{"formula": "NaPb(110) slab", "sg": "#123", "case": "9.5 Å thin film", "xc": "DFT (PBEsol)", "average nearest-neighbour interatomic distance [Å]": 3.266, "distance between the top and bottom atomic planes of the slab [Å]": 7.941, "minimum atomic pair distance r_min [Å]": 3.151}
{"formula": "Co", "case": "(001) surface slab, ~14 Å thick, outermost Co replaced by Fe", "xc": "DFT (PBE)", "DOS within ~0.2 eV of E_F [states/eV per atom]": 1.159, "spin polarization around the Fermi energy [%]": -69.25, "largest on-site spin moment [μB]": 2.683}
{"formula": "TaWS4", "sg": "#187", "case": "Sb_Ta center, 1 of 4 replaced", "xc": "DFT-LDA", "remark": "doubtful", "DOS within ~0.4 eV of E_F [states/eV per atom]": 0.220}
{"formula": "Sn2Ge2Se2TeS", "sg": "Pm", "xc": "DFT-LDA", "E_form [eV atom⁻¹]": -0.28}
{"formula": "NbWGe2Si2(010) slab", "sg": "#38", "case": "4.7 Å thin film", "xc": "MACE-MPA-0 (machine-learned potential)", "surface energy [J/m2]": 1.45}
{"formula": "rock-salt MgTe(001) slab", "case": "9.0 Å thin film", "xc": "DFT (PBE)", "E_vac − E_CBM [eV]": 4.52}
{"formula": "PdCuP", "sg": "P-62m", "xc": "TPSS", "DOS within ~0.4 eV of E_F [states/eV per atom]": 0.401}
{"formula": "B31 MnP", "xc": "DFT-LDA", "remark": "doubtful: it includes the strain energy of another functional's geometry", "E_form [eV atom⁻¹]": -0.69, "measured": "formation enthalpy -96.3 kJ/mol (powder)"}
{"formula": "AlGa5Te5Se", "case": "2D slab", "xc": "PBEsol+D3", "E_vac − E_CBM [eV]": 3.50}
{"formula": "ordered CdS0.25Se0.5Te0.25", "sg": "#156", "case": "V_S^{0} center, 32-atom cell, chemical potentials of the pure elements", "xc": "DFT (PBE)", "remark": "doubtful", "defect formation energy [eV]": 2.46}
{"formula": "monoclinic Ga2O3(100) slab", "case": "17.9 Å thin film", "xc": "DFT (PBE)", "ionisation energy [eV]": 7.02}
{"formula": "In3PSb2", "sg": "#156", "xc": "DFT (PBEsol)", "DOS within ~0.4 eV of E_F [states/eV per atom]": 0.073}
{"formula": "AgGaO2", "sg": "P3m1", "case": "(11-20) surface, 7.7 Å film", "xc": "DFT-LDA", "surface energy [J/m2]": 0.10}
{"formula": "Ga8Al2AsP3Sb6", "sg": "P1", "xc": "DFT (PBE)", "E_form [eV atom⁻¹]": -0.24}
{"formula": "rutile VO2(001) slab", "sg": "#136", "case": "7.1 Å thin film", "xc": "r2SCAN meta-GGA", "remark": "doubtful: it includes the strain energy of another functional's geometry", "surface energy [J/m2]": 1.62}
{"formula": "Sb2STe2", "sg": "#12", "xc": "PET-MAD-S 1.6 (machine-learned potential)", "remark": "doubtful: it includes the strain energy of another functional's geometry", "E_form [eV atom⁻¹]": -0.13}
{"formula": "CdCl2(001) slab", "sg": "#58", "case": "7.8 Å thin film", "xc": "DFT (PBEsol)", "ionisation energy [eV]": 7.71}
{"formula": "MgCd2O3(10-10) slab", "sg": "#164", "case": "5.6 Å thin film", "xc": "DFT (PBEsol)", "surface energy [J/m2]": 1.62}
{"formula": "Ge3SSeTe(11-20) slab", "sg": "#156", "case": "7.9 Å thin film", "xc": "DFT (PBEsol)", "E_vac − E_CBM [eV]": 4.08}
{"formula": "gamma-P3N5(100) slab", "case": "3.9 Å thin film", "xc": "LAK", "remark": "doubtful: it includes the strain energy of another functional's geometry", "surface energy [J/m2]": 2.89}
{"formula": "ordered In0.4Al0.6P0.6As0.4(11-20) slab", "sg": "#160", "case": "6.1 Å thin film", "xc": "PET-MAD-S 1.6 (machine-learned potential)", "surface energy [J/m2]": 0.84}
{"formula": "tetragonal PbTiO3", "case": "Bi_Pb center, 1 of 6 replaced", "xc": "DFT (PBEsol)", "remark": "doubtful", "net spin magnetisation per cell [μB]": 0.332, "largest on-site spin moment [μB]": 0.061}
{"formula": "InGaZnO4", "sg": "#160", "xc": "HSEsol", "theoretical maximum bandgap in the neighbourhood of the Fermi energy [eV]": 2.890, "theoretical energy gap between occupied and unoccupied states [eV]": 2.890, "measured": "InGaZnO4 (R-3m): band gap 3.27 eV (powder, optical gap)"}
{"formula": "Na2ThF6", "sg": "#189", "case": "O_i^{0} center, 27-atom cell, chemical potentials of the pure elements", "xc": "r2SCAN meta-GGA", "defect formation energy [eV]": 2.51}